[r2SCAN] ZrVIr [Imma]: V/N = 16.4 Å^3/atom
[r2SCAN+U+rVV10] MnIn₅I₇ [#8]: V/N = 42.0 Å^3/atom
[r2SCAN] Dy₅Ge₃C [#193]: V/N = 22.3 Å^3/atom
[r2SCAN] Gd₂AlGe₂ [#15]: V/N = 21.7 Å^3/atom [experimental value: volume = 21.62 Å³/atom (diffraction)]
[r2SCAN+rVV10] Tl8TeI3Cl3 [R-3m]: V/N = 38.1 Å^3/atom
[r2SCAN] Ni₄RhPt₄ [#139]: V/N = 13.3 Å^3/atom
[r2SCAN] LaPtAuSi₂ [#129]: V/N = 18.9 Å^3/atom
[r2SCAN] Ni₇AlSb₂As₂ [#139]: V/N = 15.1 Å^3/atom
[r2SCAN] La₃Pd₂Zn₂Si₄ [#71]: V/N = 20.5 Å^3/atom
[r2SCAN] Sr₈Y [#139]: V/N = 52.9 Å^3/atom
[r2SCAN] Hf₃N₂ [#167]: V/N = 13.8 Å^3/atom
[r2SCAN] Ge(SO₃)₂ [#14]: V/N = 13.0 Å^3/atom